DFT results

Task: estimate the the Boltzmann equation for a metal (on r²SCAN's electron-phonon coupling, with PBEsol's spin-orbit correction) result for ScHfN2 (R-3m) (spin-orbit: if heavy).
Answer: phonon-limited resistivity at 300 K in r2SCAN, with any correction for spin-orbit coupling 11.17 μΩ cm, phonon-limited resistivity at 300 K along the best direction in r2SCAN, with any correction for spin-orbit coupling 11.06 μΩ cm, ratio of the highest to the lowest resistivity by direction in r2SCAN, with any correction for spin-orbit coupling 1.01, mean free path of electrons at 300 K in r2SCAN, with any correction for spin-orbit coupling 9.7 nm, Drude lifetime of the electrons at 300 K 9.65 fs and resistivity at 300 K of a square wire 8 nm wide in r2SCAN, with any correction for spin-orbit coupling 25.1 μΩ cm

Q: What does r²SCAN+rVV10 give for Zn4SeS3 (Pmn21)?
A: The lattice thermal conductivity along a at 300 K by the Boltzmann equation in r2SCAN is 20.58 W/(m K), the lattice thermal conductivity along b at 300 K by the Boltzmann equation in r2SCAN is 19.81 W/(m K), the lattice thermal conductivity along c at 300 K by the Boltzmann equation in r2SCAN is 20.15 W/(m K), the free path beyond which half of the heat is carried at 300 K by the Boltzmann equation in r2SCAN is 257.2 nm, the mean lattice thermal conductivity with one isotope of each element at 300 K by the Boltzmann equation in r2SCAN is 21.45 W/(m K) and the share of the heat-carrying phonons' scattering that is by four-phonon collisions at 300 K by the Boltzmann equation in r2SCAN is 16.8 %.

Task: estimate the r²SCAN's bands fitted to HSE06's (with spin-orbit coupling) result for Zn2CaP2 (P-3m1, no. 164) (temperature: 600, bands: hse06, carriers: holes, doping: 19).
Answer: band gap of the bands used, in HSE06 with spin-orbit coupling 1.51 eV

Task: estimate the r²SCAN+rVV10 result for ordered Mg0.5Cd0.5 (Pm-3m, no. 221).
Answer: density 5.52 g/cm³, energy above competing phases 19 meV/atom, cohesive energy 1.65 eV/atom and states at Fermi level 0.31 per eV per atom

Q: What does DFT (r2SCAN) give for the (110) surface of RuY3O7 (C222_1, no. 20) (remark: may be polar)?
A: The surface energy is 1.25 J/m2.

Q: What does G0W0 with the Bethe-Salpeter equation (from r²SCAN) give for Ti4Tl2O9 (C2/m, no. 12)?
A: The computed optical gap by G0W0 and the Bethe-Salpeter equation is 4.07 eV, the energy of the lowest direct exciton by G0W0 and the Bethe-Salpeter equation is 4.10 eV and the computed binding energy of the exciton that the optical gap counts is 0.65 eV.

Task: estimate the at 0 K, PBEsol result for AsHS2 (Pna21).
Answer: largest clamped Pockels coefficient r 30.79 pm/V, largest clamped n³r 945.1 pm/V and largest clamped n³r over the permittivity along the field 36.33 pm/V

Q: What does r²SCAN+rVV10 give for the (01-1) surface of BiAgP2S6 (P-1, no. 2)?
A: The surface energy is 0.19 J/m2.

Task: estimate the r²SCAN with the gap of HSE06, with independent particles result for enargite-type Cu3PS4.
Answer: highest principal refractive index at 1550 nm 2.85

Experimentally, Rb2SnTe5 (tetragonal) has a density of 5.31 g/cm³ (X-ray density).
Q: What does r²SCAN+rVV10 give for Rb2SnTe5 (I4/mcm)?
A: The density is 5.28 g/cm³, the energy above competing phases is -25 meV/atom and the cohesive energy is 2.87 eV/atom.

Q: What does DFT (r2SCAN) give for ordered Mn2Ga0.5Al2.5 (C2/m, no. 12)?
A: The bulk modulus is 92 GPa.

Q: What does a fit to the RPA's screening (on r²SCAN's bands) give for InMg2CuS4 (Pmn2_1, no. 31)?
A: The inverse range of the screening is 1.22 Å⁻¹.

In the lab, Pt2Si (I4/mmm) shows a work function of 5.17 eV (photoemission in ultrahigh vacuum).
Task: estimate the DFT (r2SCAN) result for the (112) surface of tetragonal Pt2Si.
Answer: work function 5.25 eV

Q: What does r²SCAN+rVV10 give for the (001) surface of ordered In0.5Ga0.5PS4 (P222, no. 16)?
A: The surface energy is 0.10 J/m2.

As measured, SnCdP2 (I-42d) has an electronic permittivity of 10 (chalcopyrite, 300 K, unpolarized, infrared).
Task: estimate the HSEsol result for chalcopyrite SnCdP2 (I-42d, no. 122).
Answer: electronic permittivity 9.82, lowest optical vibration at Γ 62 cm⁻¹ and highest vibration at Γ, with the longitudinal shift 371 cm⁻¹

Q: What does the bands' velocities (r²SCAN, with PBEsol's spin-orbit correction) give for TaHfN (P-3m1, no. 164) (spin-orbit: if heavy)?
A: The plasma energy in r2SCAN, with any correction for spin-orbit coupling is 2.12 eV.

Q: What does DFT (r2SCAN) give for the (201) surface of Co2CaO4 (Pnma, no. 62) (spin-unpolarized)?
A: The surface energy is 2.03 J/m2.

Experiment gives BaCdS2 (Pnma) a volume of 26.38 Å³/atom (diffraction).
Q: What does r²SCAN+rVV10 give for BaCdS2 (Pnma)?
A: The volume is 26.3 Å³/atom.

Task: estimate the perturbation theory (r²SCAN) result for Sr3(BO3)As (P63/mmc).
Answer: electronic permittivity, as AMSET was given it 4.5

Task: estimate the DFT (r2SCAN) result for Ni6AlGe (P4/mmm).
Answer: energy of formation -0.34 eV/atom

Q: What does DFT (r2SCAN) give for Ga2Co5Mn (I4/mmm, no. 139)?
A: The energy of formation is -0.14 eV/atom.

Q: What does DFT (r2SCAN) give for the (0001) surface of Bi3Ca9N2 (P-3m1, no. 164)?
A: The work function is 3.39 eV.

Task: estimate the anisotropic Eliashberg theory in r²SCAN result for Nb2Y2C3 (C2/m, no. 12).
Answer: superconducting temperature by anisotropic Eliashberg theory in r2SCAN, with any correction for spin-orbit coupling 0.7 K

Task: estimate the DFT (r2SCAN) result for CdAg2SiTe4 (I-42m, no. 121).
Answer: bulk modulus 45 GPa